DFT results

* TaP [I41md], -2.4% uniaxial strain along [001]: r2SCAN meta-GGA lowest zone-centre optic mode frequency (negative when imaginary) 144.3 cm^-1
* Na2LiInI4 [I4/mmm]: HSE06 hybrid DFT volume per atom 35.4 Å^3/atom
* AlSeCl7 [P1], P = 4 GPa: r²SCAN+D3(BJ) volume per atom 22.5 Å^3/atom; vs experiment: AlSeCl7 (P1) at ambient pressure: volume = 28.02 Å³/atom (diffraction)
* ordered Mg0.75Cd0.25O [C2/m]: PET-MAD-S 1.6 (machine-learned potential) (remark: without LO-TO splitting) highest optical phonon frequency at Γ 567 cm^-1
* Ca2CoNi2 [C2/m]: r2SCAN meta-GGA (remark: not the ground state) DOS within ~0.4 eV of EF 0.632 states/eV per atom, Voigt–Reuss–Hill shear modulus 33.06 GPa, Young's modulus E in the Hill approximation 85.42 GPa, highest phonon frequency at q = 0 for the cell used in the calculation 252.7 cm^-1, maximum atom-resolved spin moment 1.847 μ_B, isotropic Poisson ratio (VRH) 0.292
* TaRhAl [Imma]: GGA-PBEsol (remark: without LO-TO splitting) highest optical phonon frequency at Γ 524 cm^-1
* LiGaSeS [I212121], +1.5% biaxial strain in the (001) plane, other dimensions held: GGA-PBEsol calculated Eg (direct) 2.449 eV
* chlorine [P21/c]: optB88-vdW (remark: without LO-TO splitting) highest optical phonon frequency at Γ 416 cm^-1; vs experiment: Cl (Cmce): highest zone-centre phonon = 540 cm⁻¹ (15 K, Raman spectroscopy)
* Ag2InGaTe4 [I-4], P = 2 GPa: GGA-PBEsol (remark: without LO-TO splitting) highest optical phonon frequency at Γ 207 cm^-1
* YScIn2N4 [P4mm]: DFT-LDA calculated Eg (direct) 0.567 eV
* Ag3Al [Imm2]: EAM (force field) lowest zone-centre optic mode frequency (negative when imaginary) 66.31 cm^-1
* CdInSbSe [R3m]: GGA-PBEsol lowest zone-centre optic mode frequency (negative when imaginary) 31.51 cm^-1
* Ag3Sn [Pm-3m]: DFT-LDA volume per atom 17.4 Å^3/atom; vs experiment: Ag3Sn (Pmmn): volume = 18.49 Å³/atom (diffraction)
* CaAl2B2O7 [R32]: r2SCAN meta-GGA formation energy from the elements -3.11 eV/atom
* HfNb2 [P-6m2]: HSE06 hybrid DFT lowest zone-centre optic mode frequency (negative when imaginary) -78.33 cm^-1
* RbBr2 [C2/m]: HSE06 hybrid DFT calculated Eg 3.05 eV
* BaPt2As [I-42d], -3% axial strain in the [110] direction: r2SCAN meta-GGA (remark: doubtful) DOS within ~0.2 eV of EF 0.271 states/eV per atom
* In3Ga2AsSb4 [R3m], using the In3Al2AsSb4 cell parameters: r2SCAN meta-GGA lowest zone-centre optic mode frequency (negative when imaginary) 28.92 cm^-1
* FeCu2Zn4 [I4/mmm]: GGA-PBEsol formation energy from the elements 0.09 eV/atom
* LaNdIn2O2 [Imma]: r2SCAN meta-GGA DOS within ~0.4 eV of EF 0.662 states/eV per atom, near-EF spin polarization 41.02 %, maximum atom-resolved spin moment 2.971 μ_B, formation energy referenced to the P4/nmm phases of LaInO and NdInO -77.62 meV per atom
* InAuSb2 [Cmmm]: PET-OMAD-S (machine-learned potential) (remark: without LO-TO splitting) highest optical phonon frequency at Γ 153 cm^-1
* FeBe3 [P4/mmm], -0.8% axial strain in the [110] direction: GGA-PBEsol (remark: not the ground state) net magnetization 0.00 μ_B/atom
* In4BAs4Sb [R3m]: HSE06 hybrid DFT calculated Eg 0.00 eV
* ScYIr4 [F-43m]: r2SCAN meta-GGA crystallographic density Dx 14.49 g/cm³, mean NN distance 2.782 Å, a 7.452 Å, average Sc-site bond length (16 nearest neighbors) 3.123 Å